With PBEsol, we obtain for Sn3GeTe4 [R3m] (-3.6% uniaxial strain along [11-20]) a unit-cell edge length a of 8.764 Å, a lattice parameter c of 11.07 Å, a D_calc of 6.506 g/cm³, an average nearest-neighbour interatomic distance of 2.934 Å, a minimum first-shell coordination distance d_min of Ge of 2.838 Å and a longest Ge–X distance (X = first-shell neighbor) of 2.876 Å. With PBE+U, we obtain for Li2CrF5 [C2/c, no. 15] a calculated band gap on the k-point mesh, which may exceed the true gap (0 if below 0.1 eV) of 3.46 eV. Calculations on W4S5Se3 [Pm, no. 6] (ordered Pm structure with 45% unlike-atom pairs) with HSE06 (remark: doubtful: it includes the strain energy of another functional's geometry) yield a total energy minus that of the Pm configuration in which 35% of pairs are unlike of -6.710 meV per atom. Calculations on Al3GaO6 [Cm, no. 8] (biaxially strained by +1.5% in the (010) plane) with HSE06@PBE yield a calculated direct gap E_g,dir of 5.492 eV. Experiment gives Al3GaO6 (alloy, R-3c) a band gap of 7.88 eV (film, XPS energy-loss onset). Calculations on Ge2SnSiO8 [P1] with PBEsol yield a longest Sn–X distance (X = first-shell neighbor) of 1.945 Å. With LDA, we obtain for 1T-HfS2 a hole effective mass m_h* harmonically averaged over directions of 0.647 mₑ. With LDA, we obtain for MnVO4 [Cmcm] (+3% uniaxial strain along [100]) a unit-cell edge length a of 5.649 Å, a lattice constant b of 8.002 Å, a lattice parameter c of 5.595 Å, a D_calc of 4.462 g/cm³, an average nearest-neighbour interatomic distance of 1.743 Å and a minimum first-shell coordination distance d_min of Mn of 1.855 Å. With PET-OMat-S (machine-learned potential), we obtain for orthorhombic BaCl2 [Pnma] (+0.75% biaxial strain in the (100) plane) a strain-induced change in total energy of 0.429 meV per atom and a mean in-plane stress (negative in compression) of 0.304 GPa. With PBEsol, we obtain for hexagonal MnFeP [P-62m] a volume per atom of 11.1 Å³ per atom. With BLYP, we obtain for Co [Im-3m] a N(E) within ~0.2 eV of E_F of 1.589 states/eV per atom, an avg. Fermi velocity v_F of 3.047 10⁵ m/s, a spin polarization around the Fermi energy of -82.22 % and a largest local magnetic moment (spin contribution) of 1.733 μ_B. As measured, Co (Im-3m) has an ordered moment of 1.7 μB (film, for Co). Calculations on a two-dimensional (2D) nanosheet of WMoO6 (ε_biax = +0.75% in plane) with revTPSS (remark: doubtful) yield an E_vac − E_CBM of 6.85 eV. Calculations on Si6Ge3CSn2 [Cm, no. 8] (biaxially strained by -2.25% in the (001) plane) with r2SCAN yield a volume per atom of 20.4 Å³ per atom.